{"formula": "AgBiW2O8", "sg": "I-4", "xc": "HSE", "calculated energy gap [eV]": 4.03}
{"formula": "Li2SrO2", "sg": "#164", "xc": "r²SCAN", "G [GPa]": 54, "Young's modulus E [GPa]": 133}
{"formula": "Ta2RuPdSn2", "sg": "#122", "xc": "GGA-PBE", "net magnetic moment μ [μB/atom]": 0.00}
{"formula": "Ba2Sc2O5", "sg": "#129", "xc": "r²SCAN", "net magnetic moment μ [μB/atom]": 0.00}
{"formula": "LaIrTe", "sg": "Pnma", "case": "no spin", "xc": "r²SCAN", "compression modulus [GPa]": 93}
{"formula": "Na2Pb4V2O9", "sg": "#5", "xc": "r2SCAN+U", "E_f [eV per atom]": -1.75}
{"formula": "La2IrAu", "sg": "#26", "xc": "r²SCAN", "crystallographic density D_x [g/cc]": 10.66, "E_compound − E_competing phases [meV/atom]": 5, "cohesive energy [eV per atom]": 5.49, "total DOS at the Fermi energy [per eV per atom]": 0.72}
{"formula": "Ba2MnNbO6", "sg": "#139", "xc": "r2SCAN+U", "crystallographic density D_x [g/cc]": 6.39, "E_compound − E_competing phases [meV/atom]": 1}
{"formula": "NaTiVO5", "sg": "Pmn21", "xc": "a learned potential, on a structure that the potential relaxed and DFT didn't", "volume of the MLFF-optimized structure without DFT optimization [A^3/atom]": 12.39, "ΔE_f with both energy and relaxation from an ML potential instead of DFT [eV per atom]": -2.676, "MLIP energy above competing phases (MLIP-relaxed structure, no DFT relaxation) [meV/atom]": 52}
{"formula": "La2Pt2Zn", "sg": "#71", "xc": "r²SCAN", "E_f [eV per atom]": -1.01}
{"formula": "MnNi2Be2", "sg": "P4mm", "xc": "r²SCAN", "remark": "the magnetic order is undecided", "net magnetic moment μ [μB/atom]": 0.12}
{"formula": "NaLi3SrP2", "sg": "#160", "xc": "r²SCAN", "net magnetic moment μ [μB/atom]": 0.00}
{"formula": "BaMgGe", "sg": "#62", "xc": "GGA-PBE", "mean atomic volume [A^3/atom]": 28.9, "experiment": "BaMgGe (P4/nmm): volume = 28.42 Å³/atom (diffraction)"}
{"formula": "RbSrYF6", "sg": "#174", "xc": "DD-r2SCANH with spin-orbit coupling", "calculated energy gap [eV]": 12.32}
{"formula": "Mn2PtAl", "sg": "#139", "xc": "r²SCAN", "E_f [eV per atom]": -0.52}
{"formula": "CrPdAs", "sg": "#129", "xc": "GGA-PBE", "net magnetic moment μ [μB/atom]": 1.01}